DFT results

Experimentally, ZrFe2 (Fd-3m) has a Debye temperature of 432 K (polycrystal, from elastic constants, from sound velocities). We ran r²SCAN on MgCu2-type ZrFe₂ and found that its maximum phonon frequency is 329 cm-1, its mean phonon frequency is 195 cm-1, its TD derived from the average phonon frequency is 374 K, its largest phonon DOS gap is 0 cm-1, its zero-point vibrational energy is 36.3 meV/atom and its cv at 298 K is 0.341 J/(g K).

We ran r²SCAN on Zr₃N₂ in Immm and found that its maximum phonon frequency is 544 cm-1, its mean phonon frequency is 304 cm-1, its TD derived from the average phonon frequency is 583 K, its largest phonon DOS gap is 178 cm-1, its zero-point vibrational energy is 56.6 meV/atom and its cv at 298 K is 0.338 J/(g K).

When La₄VOSe₆ in P6₃mc is calculated with r²SCAN, the maximum phonon frequency is 366 cm-1, the frequency of the highest longitudinal optical (LO) mode at the Γ point is 366 cm-1, the mean phonon frequency is 145 cm-1, the TD derived from the average phonon frequency is 278 K, the largest phonon DOS gap is 113 cm-1 and the zero-point vibrational energy is 26.9 meV/atom.

We ran r²SCAN on strontium zinc oxide in R3̄m and found that its maximum phonon frequency is 852 cm-1, its frequency of the highest longitudinal optical (LO) mode at the Γ point is 852 cm-1, its mean phonon frequency is 277 cm-1, its TD derived from the average phonon frequency is 531 K, its largest phonon DOS gap is 291 cm-1 and its zero-point vibrational energy is 51.4 meV/atom.

When ScV3O9 in C2/c is calculated with r²SCAN, the maximum phonon frequency is 1045 cm-1, the frequency of the highest longitudinal optical (LO) mode at the Γ point is 1045 cm-1, the mean phonon frequency is 405 cm-1, the TD derived from the average phonon frequency is 777 K, the largest phonon DOS gap is 113 cm-1 and the zero-point vibrational energy is 75.3 meV/atom.

When FeAl2B2 in P4/mbm is calculated with r²SCAN, the maximum phonon frequency is 857 cm-1, the mean phonon frequency is 410 cm-1, the TD derived from the average phonon frequency is 786 K, the largest phonon DOS gap is 163 cm-1, the zero-point vibrational energy is 76.2 meV/atom and the cv at 298 K is 0.685 J/(g K).

When NbIrS₄ in Pmn2₁ is calculated with r2SCAN+rVV10, the maximum phonon frequency is 440 cm-1, the mean phonon frequency is 255 cm-1, the TD derived from the average phonon frequency is 490 K, the largest phonon DOS gap is 27 cm-1, the zero-point vibrational energy is 47.5 meV/atom and the cv at 298 K is 0.315 J/(g K).

When Y3GeO7 in C2221 is calculated with r²SCAN (remark: has imaginary modes; may be too low, without LO-TO splitting), the maximum phonon frequency is 720 cm-1.

We ran r²SCAN on Mg₂Rh₅GaB₂ in P4/mbm and found that its maximum phonon frequency is 654 cm-1, its mean phonon frequency is 251 cm-1, its TD derived from the average phonon frequency is 481 K, its largest phonon DOS gap is 41 cm-1, its zero-point vibrational energy is 46.6 meV/atom and its cv at 298 K is 0.331 J/(g K).

We ran r2SCAN+rVV10 on GeAsTe3 in P21/m and found that its maximum phonon frequency is 210 cm-1, its mean phonon frequency is 101 cm-1, its TD derived from the average phonon frequency is 194 K, its largest phonon DOS gap is 0 cm-1, its zero-point vibrational energy is 18.9 meV/atom and its cv at 298 K is 0.230 J/(g K).

When Ba₂La₂CoTe₂O₁₂ in R3̄ is calculated with r2SCAN+U, the maximum phonon frequency is 722 cm-1, the frequency of the highest longitudinal optical (LO) mode at the Γ point is 722 cm-1, the mean phonon frequency is 322 cm-1, the TD derived from the average phonon frequency is 617 K, the largest phonon DOS gap is 31 cm-1 and the zero-point vibrational energy is 59.8 meV/atom.

When Cs₂Ag₂ThSe₄ in C2/m is calculated with r2SCAN+rVV10, the maximum phonon frequency is 196 cm-1, the frequency of the highest longitudinal optical (LO) mode at the Γ point is 196 cm-1, the mean phonon frequency is 99 cm-1, the TD derived from the average phonon frequency is 191 K, the largest phonon DOS gap is 21 cm-1 and the zero-point vibrational energy is 18.5 meV/atom.

We ran r²SCAN on CuNbO3F in P-1 and found that its maximum phonon frequency is 1003 cm-1, its frequency of the highest longitudinal optical (LO) mode at the Γ point is 1003 cm-1, its mean phonon frequency is 353 cm-1, its TD derived from the average phonon frequency is 677 K, its largest phonon DOS gap is 113 cm-1 and its zero-point vibrational energy is 65.6 meV/atom.

We ran r2SCAN+U on CoPt3O6 in Cmmm and found that its maximum phonon frequency is 776 cm-1, its mean phonon frequency is 395 cm-1, its TD derived from the average phonon frequency is 758 K, its largest phonon DOS gap is 21 cm-1, its zero-point vibrational energy is 73.5 meV/atom and its cv at 298 K is 0.244 J/(g K).

When LiPdAl₂ in Fm3̄m is calculated with r²SCAN, the maximum phonon frequency is 467 cm-1, the mean phonon frequency is 260 cm-1, the TD derived from the average phonon frequency is 499 K, the largest phonon DOS gap is 130 cm-1, the zero-point vibrational energy is 48.3 meV/atom and the cv at 298 K is 0.514 J/(g K).

We ran r2SCAN+rVV10 on Ba2SnTe2S2 in P21/m and found that its maximum phonon frequency is 359 cm-1, its frequency of the highest longitudinal optical (LO) mode at the Γ point is 359 cm-1, its mean phonon frequency is 128 cm-1, its TD derived from the average phonon frequency is 245 K, its largest phonon DOS gap is 83 cm-1 and its zero-point vibrational energy is 23.7 meV/atom.

We ran r2SCAN+rVV10 on Ag2HgSnSe2S2 in C2 (remark: may be too low, without LO-TO splitting) and found that its maximum phonon frequency is 339 cm-1.

We ran r2SCAN+rVV10 on TeSe₂ in C2 and found that its maximum phonon frequency is 212 cm-1, its mean phonon frequency is 115 cm-1, its TD derived from the average phonon frequency is 221 K, its largest phonon DOS gap is 27 cm-1, its zero-point vibrational energy is 21.4 meV/atom and its cv at 298 K is 0.254 J/(g K).

We ran r2SCAN+U on Rb2NaMnF6 in I4/mmm and found that its maximum phonon frequency is 608 cm-1, its frequency of the highest longitudinal optical (LO) mode at the Γ point is 608 cm-1, its mean phonon frequency is 221 cm-1, its TD derived from the average phonon frequency is 424 K, its largest phonon DOS gap is 99 cm-1 and its zero-point vibrational energy is 41.1 meV/atom.

We ran r²SCAN on AgCuZnF₆ in P3̄1c and found that its maximum phonon frequency is 481 cm-1, its frequency of the highest longitudinal optical (LO) mode at the Γ point is 481 cm-1, its mean phonon frequency is 243 cm-1, its TD derived from the average phonon frequency is 467 K, its largest phonon DOS gap is 19 cm-1 and its zero-point vibrational energy is 45.3 meV/atom.

We ran r²SCAN on CsNdO₂ in P6₃/mmc and found that its maximum phonon frequency is 473 cm-1, its frequency of the highest longitudinal optical (LO) mode at the Γ point is 456 cm-1, its mean phonon frequency is 210 cm-1, its TD derived from the average phonon frequency is 403 K, its largest phonon DOS gap is 8 cm-1 and its zero-point vibrational energy is 39.1 meV/atom.

We ran r²SCAN on Ag₂Zn₂TeO₆ in C2/m and found that its maximum phonon frequency is 691 cm-1, its frequency of the highest longitudinal optical (LO) mode at the Γ point is 691 cm-1, its mean phonon frequency is 317 cm-1, its TD derived from the average phonon frequency is 609 K, its largest phonon DOS gap is 0 cm-1 and its zero-point vibrational energy is 59.0 meV/atom.

When Fr₃Mn₂I₈ in R3̄m is calculated with r2SCAN+U+rVV10 (remark: has imaginary modes; may be too low, without LO-TO splitting), the maximum phonon frequency is 222 cm-1.

We ran r²SCAN on strontium thiogallate in Fddd and found that its maximum phonon frequency is 409 cm-1, its mean phonon frequency is 210 cm-1, its TD derived from the average phonon frequency is 402 K, its largest phonon DOS gap is 34 cm-1, its zero-point vibrational energy is 39.0 meV/atom and its cv at 298 K is 0.443 J/(g K).

When PdAuTeO6 in C2/c is calculated with r²SCAN, the maximum phonon frequency is 672 cm-1, the frequency of the highest longitudinal optical (LO) mode at the Γ point is 668 cm-1, the mean phonon frequency is 367 cm-1, the TD derived from the average phonon frequency is 704 K, the largest phonon DOS gap is 126 cm-1 and the zero-point vibrational energy is 68.2 meV/atom.

We ran r²SCAN on Y₆UO₁₂ in R3̄ and found that its maximum phonon frequency is 730 cm-1, its mean phonon frequency is 322 cm-1, its TD derived from the average phonon frequency is 617 K, its largest phonon DOS gap is 55 cm-1, its zero-point vibrational energy is 59.8 meV/atom and its cv at 298 K is 0.395 J/(g K).

When iron monoaluminide in P4/mmm is calculated with r²SCAN, the maximum phonon frequency is 398 cm-1, the mean phonon frequency is 245 cm-1, the TD derived from the average phonon frequency is 471 K, the largest phonon DOS gap is 0 cm-1, the zero-point vibrational energy is 45.6 meV/atom and the cv at 298 K is 0.530 J/(g K).

We ran r²SCAN on KNdPdO₃ in C2/m and found that its maximum phonon frequency is 725 cm-1, its frequency of the highest longitudinal optical (LO) mode at the Γ point is 725 cm-1, its mean phonon frequency is 268 cm-1, its TD derived from the average phonon frequency is 513 K, its largest phonon DOS gap is 48 cm-1 and its zero-point vibrational energy is 49.8 meV/atom.

We ran r²SCAN on Sr2BiAlS5 in Cmc21 and found that its maximum phonon frequency is 500 cm-1, its frequency of the highest longitudinal optical (LO) mode at the Γ point is 500 cm-1, its mean phonon frequency is 188 cm-1, its TD derived from the average phonon frequency is 361 K, its largest phonon DOS gap is 26 cm-1 and its zero-point vibrational energy is 35.0 meV/atom.

When AgCdAlTe₃ in Cm is calculated with r2SCAN+rVV10, the maximum phonon frequency is 346 cm-1, the frequency of the highest longitudinal optical (LO) mode at the Γ point is 346 cm-1, the mean phonon frequency is 129 cm-1, the TD derived from the average phonon frequency is 247 K, the largest phonon DOS gap is 78 cm-1 and the zero-point vibrational energy is 23.9 meV/atom.

When Rb₂CoSe₂ in Ibam is calculated with r2SCAN+rVV10, the maximum phonon frequency is 240 cm-1, the frequency of the highest longitudinal optical (LO) mode at the Γ point is 240 cm-1, the mean phonon frequency is 111 cm-1, the TD derived from the average phonon frequency is 213 K, the largest phonon DOS gap is 38 cm-1 and the zero-point vibrational energy is 20.6 meV/atom.

We ran r²SCAN on AuInO₂ in R3̄m (remark: may be too low, without LO-TO splitting) and found that its maximum phonon frequency is 672 cm-1.